Calculated properties

MACE-MPA-0 (machine-learned potential) run on GaAl2BP4 in Pm, -1% biaxial strain in the (001) plane finished: energy relative to the unstrained structure = 1.367 meV per atom, average in-plane normal stress (+ tensile, − compressive) = -1.187 GPa
DFT (LDA) run on hexagonal MoWSe₄ in P-6m2, biaxially strained by +2% in the (0001) plane, cell otherwise fixed finished: theoretical lowest direct band-gap energy E_dir = 1.195 eV; vs experiment: unstrained MoWSe4 (alloy, P63/mmc): smallest direct gap = 1.6 eV (80 K, reflectance)
DFT (r2SCAN) run on Mg2ZnHgSTe3 in Pmm2, -0.5% biaxial strain in the (001) plane finished: mean atomic volume = 30 A^3/atom
DFT (r2SCAN) run on trigonal CrMoW₂N₄ in P-3m1, -3% axial strain along [0001] at fixed cross-section (remark: doubtful) finished: average nearest-neighbor distance ⟨dNN⟩ = 2.102 Å, minimum first-shell coordination distance d_min of N = 2.060 Å, maximum first-shell N–neighbour separation r_max = 2.195 Å
DFT-PBE run on cubic BiFeCaPbO₆ in F-43m finished: maximum local spin moment = 2.511 μB
DFT (r2SCAN) run on tetragonal WTiLi₂O₆ in P4/m, fixed Li₂SnWO₆ cell (remark: doubtful) finished: hole effective mass (harmonic mean over directions) = 1.790 m_0
MACE-MPA-0 (machine-learned potential) run on hexagonal Ta₅N₆ in P6₃/mcm, +4.5% equibiaxial strain in (10-10) finished: energy relative to the unstrained structure = 75.64 meV per atom, average in-plane normal stress (+ tensile, − compressive) = 22.87 GPa
DFT-PBE run on trigonal NiPd₅Te₆ in P-3m1 finished: density ρ = 8.773 g/cm3, average nearest-neighbor distance ⟨dNN⟩ = 2.769 Å, cell parameter a = 4.176 Å, unit-cell edge length c = 17.00 Å, Pd-site bond length averaged over the 8 nearest neighbours = 2.824 Å
DFT (r2SCAN) run on W₂S₃Se, ultrathin sheet (remark: doubtful) finished: conduction band minimum below the vacuum level = 3.5 eV
DFT (LDA) run on ilmenite sodium bismuthate in R-3 (remark: doubtful) finished: hole effective mass (harmonic mean over directions) = 4.396 m_0
PW91 run on tetragonal Cu₂BaO₂ in I4₁/amd, -4.5% equibiaxial strain in (100) finished: hole effective mass (harmonic mean over directions) = 0.771 m_0
DFT-PBE run on rhombohedral GaZn₄CdOs₂ in R-3m, at 4 GPa finished: cell parameter a = 4.353 Å, unit-cell edge length c = 21.42 Å, density ρ = 11.68 g/cm3, average nearest-neighbor distance ⟨dNN⟩ = 2.630 Å, minimum first-shell coordination distance d_min of Os = 2.603 Å, maximum first-shell Os–neighbour separation r_max = 3.120 Å